Simulation summary

According to LDA, Al2Ga2N3P (I-42m, tetragonal) has a cell volume per atom of 12.6 Å³ per atom. According to PBEsol, Si2GeC (P-4m2) has a cell volume per atom of 14.9 Å³ per atom. According to PBEsol, InAlCO (P3m1) has a cell volume per atom of 13.7 Å³ per atom. According to PBE, ordered Sn0.125Si0.375Ge0.5 (P-43m, cubic) has a cell volume per atom of 23.7 Å³ per atom. According to PBEsol, YSc2InN4 (I-4m2) has a cell volume per atom of 12.3 Å³ per atom. According to r2SCAN, GeMg2O6Ti (R3, rhombohedral) has a cell volume per atom of 10.0 Å³ per atom. At the PBEsol level, CdAs2 (I4122) shows a cell volume per atom of 24.6 Å³ per atom. At the GFN1-xTB (tight binding) level, WMoSe2S2 (P3m1) shows a cell volume per atom of 18.1 Å³ per atom. At the r2SCAN level, disodium peroxide (P-62m, hexagonal) shows a cell volume per atom of 12.1 Å³ per atom. Experimentally, it has a volume of 12.48 Å³/atom (diffraction). At the PBEsol level, La2Pt3AuSnSi3 (P1) shows a cell volume per atom of 19.7 Å³ per atom. According to r2SCAN, AuCoSi2 (Pmn2_1, orthorhombic) has a cell volume per atom of 14.0 Å³ per atom. According to PBEsol, IrLaP (I4_1md, tetragonal) has a cell volume per atom of 20.1 Å³ per atom.